PBEsol predicts that Fe₂TbB₂ (I4/mmm) has a magnetization M of 1.41 μB/atom.
PBEsol predicts that AgMnCaGe₂ (F222) has a magnetization M of 0.72 μB/atom.
HSE06 predicts that Zn₆CoSr (P4/mmm) has a magnetization M of 0.22 μB/atom.
LDA gives Cr2Se3 (R-3c) a magnetization M of 1.20 μB/atom.
HSEsol predicts that chalcopyrite FeAgSe₂ has a magnetization M of 0.00 μB/atom.
optB86b-vdW predicts that Co₂YSiAs (Fmm2) has a magnetization M of 0.22 μB/atom.
r²SCAN predicts that NiMgO₂ (Pmmm) (-4.5% axial strain along [001] at fixed cross-section) has a magnetization M of 0.00 μB/atom.
PBEsol predicts that GaMnGe (P4/nmm) (applied [110]–[001] shear of +1.5%) has a magnetization M of 0.57 μB/atom. In experiments on unstrained GaMnGe (Cu2Sb type, P4/nmm), the saturation moment per atom is 0.553 μB.
PBEsol gives Pd₄Cr (I4/m) (remark: not the ground state) a magnetization M of 0.61 μB/atom.
PBEsol gives alpha′-FeCo a magnetization M of 2.25 μB/atom. As measured, it has a saturation moment per atom of 2.42 μB (magnetization).
LAK gives Ba2CrNbS5O (I4mm) (remark: not the ground state) a magnetization M of 0.30 μB/atom.
HSE12s gives L12 NiPt3 (Pm-3m) (remark: doubtful) a magnetization M of 0.74 μB/atom.
HSE06 gives FeCo2Ga (Fm-3m) (+0.8% biaxial strain in the (001) plane) a magnetization M of 1.53 μB/atom. In the lab, unstrained FeCo2Ga (Fm-3m) shows a saturation moment per atom of 1.26 μB.
r²SCAN gives MnGa4 (Im-3m) (+1% biaxial strain in the (111) plane) a magnetization M of 0.00 μB/atom.
rev-vdW-DF2 gives LaBiRuAlO6 (R3) (at 12 GPa) a magnetization M of 0.10 μB/atom.
HSE06 predicts that AlTiCe₂O₆ (R3̄) has a magnetization M of 0.30 μB/atom.
LMBJ gives LiRuF6 (P312) (+3% biaxial strain in the (11-20) plane) a magnetization M of 0.38 μB/atom.
SOGGA predicts that FeAs₂O (Pmc2₁) (-1.2% uniaxial strain parallel to [100]) has a magnetization M of 0.00 μB/atom.
PBEsol+SOC predicts that NiCdC₂O₆ (R3̄) (biaxially strained by +2% in the (0001) plane) has a magnetization M of 0.20 μB/atom.
PBEsol+U predicts that europium dicarbide (I4/mmm) (remark: doubtful: the result may owe much to the strain of another method's geometry) has a magnetization M of 2.27 μB/atom. As measured, EuC2 (C2/c) has a saturation moment per atom of 2.233 μB (ceramic, 2.5 K, vibrating sample magnetometry up to 14 T).
PBEsol gives AlCr₃ (Fm3̄m) (same cell size and shape as Co₃Al) a magnetization M of 0.00 μB/atom.
PBEsol+SOC predicts that Cu₃Ti (P4/mmm) (remark: doubtful) has a magnetization M of 0.21 μB/atom.
WC predicts that dicobalt boride (I4/mcm) has a magnetization M of 0.64 μB/atom. Measurements on it find a saturation moment per atom of 0.507 μB (printed per 3d atom).
r²SCAN gives VMg₃O₄ (Cmmm) (remark: not the ground state) a magnetization M of 0.38 μB/atom.
r²SCAN gives MnC₂N₂SeS (Cm) (remark: not the ground state) a magnetization M of 0.71 μB/atom.
PBEsol+SOC gives MnCo2CuN (P4/mmm) a magnetization M of 0.98 μB/atom.
PBEsol predicts that FeRhAl2 (P4/mmm) has a magnetization M of 0.09 μB/atom.
r²SCAN gives Au2Ni3 (I4/mmm) (at 3 GPa) a magnetization M of 0.31 μB/atom.
HSE06 predicts that PuCs₂Br₆ (P3̄m1) has a magnetization M of 0.44 μB/atom.
HSE06 predicts that Zr4CoPd (P4/mmm) has a magnetization M of 0.27 μB/atom.
LDA predicts that FeAgNi (I4mm) has a magnetization M of 1.08 μB/atom.
r2SCAN+rVV10 predicts that RhCrHf₂ (P4/mmm) has a magnetization M of 0.27 μB/atom.